First-principles data

Calculations on Cu4Cd4AsP3 [P-43m] with r2SCAN meta-GGA yield a DOS within ~0.4 eV of E_F of 0.052 states/eV per atom.
Calculations on Hg4BeTe5 [Imm2] with MACE-MPA-0+D3(BJ) (machine-learned potential) yield a softest optical mode frequency at q = 0 (negative if unstable) of 13.75 cm-1.
Calculations on rhombohedral HfSiC2 [R3m] with DFT (PBE) yield a hole eff. mass (directional harmonic avg.) of 1.306 m0, a C11 of 284.0 GPa, a C12 of 90.04 GPa, a C13 of 94.14 GPa and a C33 of 361.1 GPa.
With DFT-LDA, we obtain for rhombohedral potassium copper antimonide (K5CuSb2) [R-3m] a CBM effective mass of 0.18 m0.
Calculations on a nanosheet of Ge2MoCrTe6 (uniaxial strain ε_yy = +2%, y in-plane and ⊥ shortest lattice vector) with PW91 yield a magnetic moment per atom of 0.6 μB/atom.
Calculations on monoclinic tin lead silicide (SnPbSi) [Cm] with DFT (PBE) yield a ρ of 6.029 g/cm^3, a nearest-neighbor distance averaged over all atoms of 2.709 Å, a lattice constant a of 14.97 Å, a lattice parameter b of 4.481 Å, a c of 6.431 Å and a β (conventional cell) of 115.3 degrees.
With DFT (PBE), we obtain for cubic ScF3 (scandium(III) fluoride) [Pm-3m] a V/N of 17 Å3/atom. In experiments on ScF3 (Pm-3m), the volume is 16.15 Å³/atom (300 K, diffraction).
Calculations on tetragonal barium hafnium niobium oxide (Ba2HfNbO6) [P4/mmm] with MACE-MPA-0 (machine-learned potential) yield a C44 of 67.98 GPa, a ν_H of 0.278, a longitudinal wave velocity of the polycrystalline aggregate of 6.012 km s⁻¹, a S-wave velocity of the polycrystalline material of 3.336 km s⁻¹ and an elastic Debye temperature θ_D of 452.4 K.
Calculations on a nanosheet of Sb2Se2Te (strained +0.75% along both in-plane axes) with HSE06+D3(BJ) (remark: doubtful) yield a conduction band minimum below the vacuum level of 4.8 eV.
With PBE+U, we obtain for monoclinic NaV3O8 (sodium trivanadate) [P21/m] a magnetic moment per atom of 0.0 μB/atom.
Calculations on cubic strontium vanadium rhenium oxide (Sr2VReO6) [Fm-3m] with DFT (PBEsol) yield a C44 of 85.00 GPa and a maximum local spin moment of 0.324 μ_B.
Calculations on monoclinic cobalt platinum nickel silicide (CoPt2NiSi4) [Pm] (keeping the CoPt2PdSi4 lattice) with r2SCAN meta-GGA yield a nearest-neighbor distance averaged over all atoms of 2.347 Å and a Ni-site bond length averaged over the 10 nearest neighbours of 2.585 Å.